Calculated properties

r2SCAN run on SnSc (Fm-3m) finished: mean atomic volume = 26 Å3/atom
r2SCAN run on Be5Rh6Nb (Immm) finished: mean atomic volume = 12 Å3/atom
PBEsol run on Ni3Nb3C (Fd-3m) finished: mean atomic volume = 13 Å3/atom
r²SCAN+rVV10 run on MgSiAsP (I212121) finished: mean atomic volume = 22 Å3/atom
r2SCAN run on cubic V2MnO4 finished: mean atomic volume = 11 Å3/atom [measured: volume 11.04 Å³/atom (diffraction)]
r2SCAN run on BiYSrBaO6 (F-43m) finished: mean atomic volume = 16 Å3/atom
HSE06+D3 run on CuAlTe2 (I-42d) finished: mean atomic volume = 26 Å3/atom
r2SCAN run on tetragonal palladium oxide finished: mean atomic volume = 13 Å3/atom [measured: volume 12.23 Å³/atom (diffraction)]
r²SCAN+rVV10 run on AlCuGeSe4 (I-4) finished: mean atomic volume = 23 Å3/atom
r2SCAN run on AlFeMn (P6_3/mmc) finished: mean atomic volume = 13 Å3/atom
r2SCAN run on V4KO8 (I4/m) finished: mean atomic volume = 11 Å3/atom [measured: volume 11.13 Å³/atom (diffraction)]
r²SCANh run on Sn3Sr4O10 (Cmce) finished: mean atomic volume = 15 Å3/atom
r²SCAN+U run on Ba2CoO4 (Pnma) finished: mean atomic volume = 17 Å3/atom [measured: volume 16.52 Å³/atom (diffraction)]
r2SCAN run on Mn13Cu11O32 (C2/m) finished: mean atomic volume = 10 Å3/atom
r2SCAN run on AlCuFe (P4/nmm) finished: mean atomic volume = 12 Å3/atom
PBEsol run on VLaGe3 (P6_3/mmc) finished: mean atomic volume = 19 Å3/atom
LDA run on V5P2N (Pbam) finished: mean atomic volume = 11 Å3/atom
r2SCAN run on Al9Rh2 (P2_1/c) finished: mean atomic volume = 16 Å3/atom [measured: volume 16.11 Å³/atom (diffraction)]
r2SCAN run on Sn2Zn2As3N (C2) finished: mean atomic volume = 22 Å3/atom
r²SCAN+U run on Fe4CdMgO8 (F-43m) finished: mean atomic volume = 11 Å3/atom
r²SCAN+rVV10 run on RbEr2Cu3Se5 (Cmcm) finished: mean atomic volume = 22 Å3/atom [measured: volume 22.87 Å³/atom (diffraction)]
r²SCAN+U run on MgCrVP2O8F2 (P-1) finished: mean atomic volume = 12 Å3/atom
r2SCAN run on Sc4AsS3 (I4/mmm) finished: mean atomic volume = 18 Å3/atom
r2SCAN run on Au4CeBaGe4 (P4mm) finished: mean atomic volume = 22 Å3/atom
r²SCAN0 run on ScGeTe4 (C2/m) finished: mean atomic volume = 38 Å3/atom
r2SCAN run on C40 tantalum disilicide finished: mean atomic volume = 14 Å3/atom [measured: volume 14.47 Å³/atom (diffraction)]
r²SCAN+rVV10 run on Pt5SiSb (P4/mmm) finished: mean atomic volume = 16 Å3/atom
r2SCAN run on AgPSe3 (C2/m) finished: mean atomic volume = 25 Å3/atom
r2SCAN run on Cs2LiVO4 (Cmc21) finished: mean atomic volume = 19 Å3/atom [measured: volume 19.02 Å³/atom (diffraction)]
r2SCAN run on Au3SrGe (P4/nmm) finished: mean atomic volume = 22 Å3/atom [measured: volume 21.52 Å³/atom (110 K, diffraction)]
r2SCAN run on In3AuZr4 (P4/mmm) finished: mean atomic volume = 21 Å3/atom
r2SCAN run on LiBH4 (Ama2) finished: mean atomic volume = 8 Å3/atom